First-principles data

We ran HSE06 hybrid DFT on YAlS3 (P63/mmc, no. 194) (at 2.5 GPa) and found that its calculated bandgap energy is 2.11 eV. When Hf3ZrSe8 (C2/m, no. 12) (P-3m1 order) is calculated with r²SCAN+D3(BJ), the configurational energy (C2/m ordering taken as zero) is 0.117 meV per atom. When molybdenum (Fm-3m, no. 225) is calculated with AM05, the atomic volume is 15.5 Å^3/atom. As measured, Mo (Im-3m) has a volume of 15.57 Å³/atom (diffraction). We ran Tersoff (force field) on silicon (remark: without LO-TO splitting) and found that its highest Γ-point phonon frequency is 536 cm⁻¹. When it is measured, the highest zone-centre phonon is 520.2 cm⁻¹ (diamond, single crystal, 298 K, Raman scattering). We ran r²SCAN+D3(BJ) on CaMg2Bi2 (P-3m1, no. 164) and found that its direction-averaged hole mass mh (harmonic mean) is 0.154 m₀. In the lab, CaMg2Bi2 (P-3m1) shows a hole mass of 0.46 m_e (single crystal, density-of-states mass from room-temperature Seebeck and Hall data). We ran DFT (PBE) on cupric oxide (P42/mmc, no. 131) (+1% uniaxial strain along [100]) and found that its atomic volume is 11.3 Å^3/atom. When unstrained CuO (C2/c) is measured, the volume is 10.13 Å³/atom (diffraction). We ran DFT (PBE) on TaNbCo4 (F-43m) (-2.4% uniaxial strain along [001]) and found that its magnetization M is 0.15 μ_B/atom. We ran DFT (PBE) on fluorite-type strontium chloride (Fm-3m, no. 225) (+2% biaxial strain in the (001) plane) and found that its atomic volume is 30.0 Å^3/atom. In experiments on unstrained SrCl2 (Fm-3m), the volume is 28.23 Å³/atom (diffraction). We ran r2SCAN meta-GGA on Lu2Ge2O5 (P-3m1, no. 164) (at 1.5 GPa) and found that its CBM effective mass is 0.39 m₀. We ran PET-OMAD-S (machine-learned potential) on HfZrCN (R3m) (-0.75% biaxial strain in the (0001) plane) and found that its energy relative to the unstrained structure is 1.958 meV per atom and its direction-averaged in-plane stress σip (positive for tension) is -3.472 GPa. When RuCoGeSi (P4mm, no. 99) (on the lattice of RuIrGeSi) is calculated with DFT (PBEsol), the mean NN distance is 2.534 Å and the average nearest-neighbor distance at the 13-coordinate Co site is 2.695 Å. We ran Tersoff (force field) on Si3C5 (P-43m, no. 215) and found that its atomic volume is 9.2 Å^3/atom. When ZrSi2O6 (C222, no. 21) is calculated with DFT-LDA, the CBM effective mass is 0.61 m₀. When LaCuNCl (R3m, no. 160) (at 6 GPa) is calculated with DFT (PBE), the wavenumber of the lowest-lying optical phonon at the Brillouin zone centre (negative if imaginary) is 99.81 cm⁻¹. We ran TPSS on TiZrS4 (R-3m, no. 166) (at 10 GPa) and found that its density of states N(E) averaged over approximately EF ± 0.4 eV is 0.372 states/eV per atom. We ran r2SCAN meta-GGA on BaSrTi2O6 (Pm) (remark: doubtful) and found that its direction-averaged hole mass mh (harmonic mean) is 1.450 m₀. We ran vdW-DF2 on In (Pm-3m) (at 1 GPa) and found that its calculated bandgap energy is 0.00 eV. Experimentally, In (I4/mmm) at ambient pressure has a band gap of 0 eV (a metal, no gap). We ran DFT (PBEsol) on 21R-SiC (R3m) (+2.25% shear strain between [0001] and [1-100]) and found that its direction-averaged hole mass mh (harmonic mean) is 0.623 m₀, its energy relative to the unstrained structure is 2.625 meV per atom and its shear stress component is 3.611 GPa. Measurements on unstrained SiC (α, P63mc) find a hole mass of 1 m_e (weighted average). We ran DFT (PBEsol) on Sn3SiO8 (Cmmm, no. 65) and found that its configurational energy (Immm ordering taken as zero) is -13.28 meV per atom. We ran r2SCAN meta-GGA on Pb3Si5 (Pmm2, no. 25) and found that its atomic volume is 26.9 Å^3/atom. We ran PBE+D3(BJ) on indium monosulfide (C2/m, no. 12) (+3% biaxial strain in the (010) plane) (remark: without LO-TO splitting) and found that its highest Γ-point phonon frequency is 273 cm⁻¹. Measurements on unstrained InS (Pnnm) find a highest zone-centre phonon of 317.6 cm⁻¹ (single crystal, 300 K, Raman scattering). When Zn2CdSnO4 (P4mm, no. 99) is calculated with MACE-MPA-0 (machine-learned potential), the atomic volume is 16.1 Å^3/atom. When YSc4InN6 (Cm, no. 8) (+2.4% shear strain between [010] and [001]) is calculated with HSE06 hybrid DFT, the calculated lowest direct bandgap is 1.919 eV. We ran EAM (force field) on Fe2Co3Pt3 (P-4m2, no. 115) and found that its wavenumber of the lowest-lying optical phonon at the Brillouin zone centre (negative if imaginary) is 88.23 cm⁻¹.